First-principles data

| formula | symmetry | theory | result | measured |
|---|---|---|---|---|
| Rb₃LaCe₂S₆ | C2/m | r2SCAN+rVV10 | occupation n_4p per Rb atom 6.0; occupied Rb 4p band center relative to the valence band maximum -11.80 eV; occupation n_5d per La atom 1.7; occupation n_4f per La atom 0.2; occupied La 4f band center relative to the valence band maximum -2.55 eV; occupation n_5d per Ce atom 1.7 | - |
| RaMnBi₂ | I4/mmm | r2SCAN+rVV10 | volume per atom 34.1 A^3/atom | - |
| La6Ge2Te3S | C2/m | r2SCAN+rVV10 | 5d-projected local density of states at the Fermi level per eV per lanthanum atom 0.56; 4f-projected local density of states at the Fermi level per eV per lanthanum atom 0.078; 4s-projected local density of states at the Fermi level per eV per germanium atom 0.002; 4p-projected local density of states at the Fermi level per eV per germanium atom 0.13; 5s-projected local density of states at the Fermi level per eV per tellurium atom 0.002; 5p-projected local density of states at the Fermi level per eV per tellurium atom 0.066 | - |
| ordered RbMg₀.₅Cd₀.₅Bi | P4̄m2 | r2SCAN+rVV10 | hull distance 0.0 meV/atom; cohesive energy 2.17 eV atom⁻¹; density 5.71 g/cc; SOC-corrected formation energy -0.506 eV atom⁻¹ | - |
| Ca₃Ti₂O₇ | Cmc2₁ | HSE06 | theoretical bandgap energy 4.06 eV | band gap 3.94 eV (single crystal, 300 K, optical absorption) |
| RbTlPbO₃ | P2₁/m | r2SCAN shifted to the HSE06 gap | theoretical absorption threshold measured from the band-gap energy 0.43 eV; optical absorption edge at 10 μm⁻¹ (direct transitions only) 3.20 eV; direct absorption coefficient at 589 nm 0.00 per μm; ideal solar cell efficiency for a 0.5 μm thick absorber with direct absorption only 9.9 % | - |
| NpBrClF | R3m | r2SCAN+rVV10 | m* of holes parallel to the (001) plane 26 m₀ | - |
| CdGaPS | R3m | r²SCAN | EFG V_zz (Cd) -8.88 ×10²¹ V/m²; EFG asymmetry (Cd) 0.00; EFG V_zz (Ga) 4.30 ×10²¹ V/m²; EFG asymmetry (Ga) 0.00; Ga quadrupolar coupling constant C_Q (absolute value) 17.8 MHz; highest Ga NQR frequency 8.89 MHz | - |
| CrV₃(PO₄)₆ | R3 | r2SCAN+U | compression modulus 63 GPa | - |
| CaIrAs | P2₁3 | r²SCAN | plasma energy ħω_p 2.68 eV; root-mean-square Fermi velocity 5.42 ×10⁵ m/s; electrical resistivity times electron MFP 37.4 ×10⁻¹⁶ Ω m² | - |
| SrBiAuSe₃ | P2₁/m | r2SCAN+rVV10 | ΔE_f -0.93 eV atom⁻¹ | - |
| alpha-TeO2 | P41212 | r²SCAN | elastic stiffness constant C11 52.1 GPa; elastic stiffness constant C12 46.4 GPa; elastic stiffness constant C13 18.4 GPa; elastic stiffness constant C33 89.7 GPa; elastic stiffness constant C44 26.6 GPa; elastic stiffness constant C66 60.7 GPa | C11 53.2 GPa (paratellurite, 298 K), C12 51.2 GPa (tetragonal, single crystal, 298 K), C13 22 GPa (tetragonal, single crystal), C33 108.5 GPa (paratellurite, 298 K), C44 27 GPa (paratellurite, single crystal, 293 K), C66 66.8 GPa (paratellurite, single crystal) |